First-principles data

GGA-PBEsol predicts that Zn$_{6}$SSe$_{2}$Te$_{3}$ [Pm, no. 6] has a volume of 24.4 Å³/atom.
BEEF-vdW gives NiAs-type AlAs [P6$_{3}$/mmc, no. 194] (+2% [0001] uniaxial strain) a lowest optical phonon at the zone centre (negative if imaginary) of 141.2 cm⁻¹.
HSE06 hybrid DFT gives InBiTa$_{2}$O$_{8}$ [P-1, no. 2] (ε$_{biax}$ = +1.6% in the (001) plane, all other strains zero) a theoretical smallest direct gap of 4.440 eV, an energy relative to the unstrained cell of 6.538 meV/atom and a mean in-plane stress, positive in tension of 4.877 GPa.
GGA-PBEsol predicts that SrLa$_{2}$ZrO$_{6}$ [R-3, no. 148] has a theoretical band gap of 4.00 eV.
PET-OMAD-S (machine-learned potential) predicts that Ti$_{2}$HgI$_{2}$Br$_{2}$ [C2/m, no. 12] has a formation energy of -0.91 eV/atom.
GGA-PBEsol gives RuCu3Al2 [Cmmm] (on the lattice of NiCu3Al2) a theoretical band gap of 0.00 eV.
r2SCAN meta-GGA gives In$_{3}$Al$_{3}$N$_{2}$As$_{4}$ [P3m1, no. 156] a volume of 21.0 Å³/atom.
r2SCAN meta-GGA gives Rb$_{2}$BaThS$_{4}$ [P2/m, no. 10] (remark: without LO-TO splitting) a highest zone-center phonon frequency of 278 cm-1.
N12 predicts that Ta$_{3}$W$_{5}$ [Pmm2, no. 25] has a volume of 16.7 Å³/atom.
GGA-PBEsol gives spinel Mg$_{2}$GeO$_{4}$ a mean electronic relative permittivity of 3.443, a long-wavelength refractive index (mean over directions) of 1.855 and a birefringence (extraordinary less ordinary index) of 0.000. In experiments on it, the refractive index is 1.769 (powder, at 589 nm, grain immersion in white light).
PET-MAD-S 1.6 (machine-learned potential) predicts that AgAuSn [I4mm, no. 107] has a shear modulus (Hill average) of 10.52 GPa, a Young's modulus (Hill average) of 30.22 GPa, an energy relative to the F-43m structure of 29.77 meV/atom and a Poisson's ratio (Hill average) of 0.436.
GGA-PBEsol predicts that Sr$_{3}$MgO [Pm-3m, no. 221] has a phonon-limited resistivity at 300 K of 40.0 μΩ cm.
HSE06 hybrid DFT gives Li$_{2}$AgAsS$_{4}$ [I-42m, no. 121] a theoretical band gap of 2.59 eV.
PET-OMAD-S (machine-learned potential) predicts that InBNP [P3m1, no. 156] has a volume of 13.7 Å³/atom.
r2SCAN meta-GGA gives B$_{3}$As$_{2}$Sb [Imm2, no. 44] a theoretical smallest direct gap of 1.584 eV.
HSE06 hybrid DFT predicts that CrB-type ZrSi (remark: doubtful: it includes the strain energy of another functional's geometry) has a formation energy of -1.03 eV/atom. When ZrSi (FeB type, Pnma) is measured, the formation enthalpy is -37 kcal/mol (298 K).